Simulation summary

Measurements on InP (F-43m) find a band gap of 1.3 eV (p-type). At the DFT-PBEsol level, cubic InP (F-43m) (-1% isotropic strain within the (110) plane) shows a theoretical band gap of 0.58 eV.
At the revTPSS level, Li2PtIn (F-43m) shows a theoretical band gap of 0.00 eV.
According to DFT-r2SCAN, CsZnCl3 (Pm-3m) (remark: doubtful) has a hole mass (harmonic mean over directions) of 1.298 m_e.
As measured, NaO3Br (P213) has a refractive index of 1.611 (powder, at 589 nm, grain immersion in white light). At the DFT-PBEsol level, NaO3Br (R3m) shows a lowest optical phonon at the zone centre (negative if imaginary) of -56.64 cm⁻¹, a mean electronic relative permittivity of 3.086, a long-wavelength refractive index (mean over directions) of 1.757 and a birefringence (extraordinary less ordinary index) of -0.137.
At the DFT-PBEsol level, ordered AlSb0.5P0.5 (R-3m) shows a density of states within about 0.2 eV of the Fermi level of 0.372 states/eV per atom, a mean Fermi velocity of 8.786 10⁵ m/s, a shear modulus (Hill average) of 26.44 GPa, a Young's modulus (Hill average) of 71.73 GPa, an elastic constant C11 of 120.2 GPa and an elastic constant C12 of 69.09 GPa.
According to DFT-r2SCAN, fluorite-type LuH2 (Fm-3m) (at 2 GPa) has a density of states within about 0.2 eV of the Fermi level of 0.178 states/eV per atom, a mean Fermi velocity of 7.746 10⁵ m/s, a Drude plasma energy (mean over directions) of 5.318 eV and a resistivity times mean free path, ρλ (mean over directions) of 13.75 10⁻¹⁶ Ω m².
According to PET-MAD-S 1.6 (machine-learned potential), NbZrRuC (P-6m2) has a lowest optical phonon at the zone centre (negative if imaginary) of 41.23 cm⁻¹.
According to r²SCAN+rVV10, rock-salt CaS (-2% [001] uniaxial strain) has a hole mass (harmonic mean over directions) of 0.509 m_e, an energy relative to the unstrained cell of 4.114 meV/atom and a uniaxial stress, positive in tension of -3.120 GPa.
According to DFT (LDA), Li (Im-3m) (started as I-43d) has a density of states within about 0.4 eV of the Fermi level of 0.484 states/eV per atom.
According to MS2, Li3Sb (Fm-3m) (+1.6% biaxial strain parallel to (001), zero out-of-plane strain) has a hole mass (harmonic mean over directions) of 0.302 m_e, an energy relative to the unstrained cell of 2.044 meV/atom and a mean in-plane stress, positive in tension of 1.157 GPa.
Measurements on AlP (F-43m) find a band gap of 2.43 eV (zinc blende, 298 K). At the PBE+D3 level, zinc-blende AlP (F-43m) shows a theoretical band gap of 1.66 eV.
According to DFT-r2SCAN, NbMo2 (I4/mmm) has a lowest optical phonon at the zone centre (negative if imaginary) of 192.2 cm⁻¹.